revPBE gives the hafnium dioxide(100) surface [P42/nmc, No. 137] (3.6 Å thick film) (remark: doubtful: it includes the strain energy of another functional's geometry) a surface energy σ of 0.69 J/m².
DFT-r2SCAN gives a Ta substitutional on Hf (next to 2 C and 4 N) in Hf4CN3 [Pm-3m, No. 221] (1/16 substitution) a lattice parameter along the a axis of 4.533 Å, a mean distance between the dopant and its 6 nearest neighbours of 2.269 Å and a change in average atomic volume of -0.584 %.
SevenNet-0 (machine-learned potential) predicts that the Ni3Sn(0001) surface [P63/mmc, No. 194] (8.4 Å thick film) has a surface energy σ of 1.21 J/m².
vdW-DF-cx predicts that A15 Nb3Ge [Pm-3n] (remark: doubtful) has a N(E) within ~0.4 eV of EF of 1.043 states/eV per atom.
MS2 gives Al3GaP4 [P-43m, No. 215] an AlP–GaP mixing energy (F-43m endmembers as reference) of 0.325 meV/atom.
revPBE predicts that the (100) surface of TiMoCo2Si2 [Pmn21] (5.4 Å film) (remark: doubtful: it includes the strain energy of another functional's geometry) has a surface energy σ of 2.84 J/m².
LAK gives Sn substituting for Ti in rock-salt TiN [Fm-3m] (1 in 16) (remark: doubtful: it includes the strain energy of another functional's geometry) a ΔE_sub of 6.43 eV.
DFT-PBE gives Pt3Rh5 [I4/mmm] (remark: doubtful) an enthalpy of mixing ΔH_mix with respect to pure Fm-3m rhodium and Fm-3m platinum of -15.50 meV/atom.
Experiment gives Pt2Si (I4/mmm) a work function of 5.17 eV (photoemission in ultrahigh vacuum). DFT-r2SCAN predicts that the (10-10) surface of Pt2Si [P-62m] (11.2 Å film) has an E_vac − EF of 5.12 eV.
DFT-PBE predicts that a (100) film of indium monobismuthide (≈12 Å thick, Bi → P substitution at the outermost Bi sites) has a theoretical energy band gap of 0.00 eV.
DFT-PBEsol gives Cd3F2BrCl3 [Fmm2, No. 42] a CBM effective mass of 0.31 m0.
DFT (LDA) gives the (11-20) surface of AlNbN2 [R-3m] (5.7 Å film) a mean nearest-neighbour distance of 1.968 Å, a slab thickness between the outermost nuclei of 4.260 Å and a shortest interatomic distance of 1.886 Å.
DFT (LDA) predicts that Sn9Se16Cl2 [C2/m] (close pair) (remark: doubtful: it includes the strain energy of another functional's geometry) has a pair interaction energy (negative = attractive) of -0.005 eV.
DFT-PBEsol predicts that B-niobia [C2/c, No. 15] has a mean Nb–neighbor distance (6 nearest neighbors) of 2.005 Å.
DFT-r2SCAN predicts that In substituting for Ag in B11 TiAg [P4/nmm] (6.25% In) has a N(E) within ~0.4 eV of EF of 0.511 states/eV per atom.
MACE-MPA-0+D3(BJ) (machine-learned potential) predicts that YSc2In3N6 [C2/m, No. 12] has a ΔHf of -0.92 eV/atom.
DFT (LDA) predicts that Pt2CdSn [P-6m2, No. 187] has a ΔHf of -0.29 eV/atom.
HSE06@PBE gives the Ca2SbCl(11-20) surface [P3m1, No. 156] (4.6 Å thick film) a theoretical direct band gap of 2.195 eV.
DFT-PBE predicts that the aluminum orthotantalate(010) surface [C2/c, No. 15] (5.0 Å thick film) has an ionization potential (IP) of 6.80 eV.
In the lab, SiO2 (amorphous) shows an electron affinity of 0.9 eV (300 K, approximate). RPBE gives the alpha-cristobalite silicon(IV) oxide(001) surface (5.3 Å thick film) an electron affinity χ of 4.62 eV.
PBEsol+SOC gives Sn substituting for Ti (site 2 of 2) in HfTi3N2 [Amm2] (16.7% Sn) a N(E) within ~0.4 eV of EF of 0.563 states/eV per atom.
DFT-PBEsol predicts that Al substituting for Ge (site 5 of 5) in SiGe5N8 [Pm] (1 in 10) (remark: doubtful) has a net spin magnetisation per cell of 0.395 μ_B and a largest atomic spin magnetic moment of 0.159 μ_B.
rev-vdW-DF2 predicts that the (110) surface of WGeSi [I4mm] (4.6 Å film) has a N(E) within ~0.2 eV of EF of 0.921 states/eV per atom.
SevenNet-0+D3(BJ) (machine-learned potential) gives the HgCdSe2(11-20) surface [P3m1, No. 156] (6.6 Å thick film) a surface energy σ of 0.34 J/m².